DFT results

1. LiPr2Ni2 intermetallic (space group Immm, #71): r2SCAN (remark: 4f levels left out) calculated energy gap 0.00 eV
2. TaSe2 (tantalum selenide) (space group P-6m2, #187): r2SCAN+rVV10 calculated energy gap 0.00 eV [observed: TaSe2 (2H, P63/mmc): band gap = 0 eV (a metal, no gap)]
3. Cd2SnS4 (cadmium tin sulfide) (space group I-4, #82): HSE06+D3 calculated energy gap 2.46 eV
4. NbCaBaLiO5 (space group P4/nmm, #129): HSE06 calculated energy gap 4.45 eV
5. TiTa2N4 (titanium tantalum nitride) (space group R-3m, #166): r2SCAN calculated energy gap 0.00 eV
6. chalcopyrite CdGeAs2 (space group I-42d): r2SCAN+rVV10 calculated energy gap 0.16 eV [observed: band gap = 0.57 eV]
7. ordered CdTe0.5S0.5 (space group P3m1, #156): r2SCANh calculated energy gap 0.99 eV
8. ordered ZrGe0.75Si0.25 (space group Pmm2, #25): HSE06 calculated energy gap 0.00 eV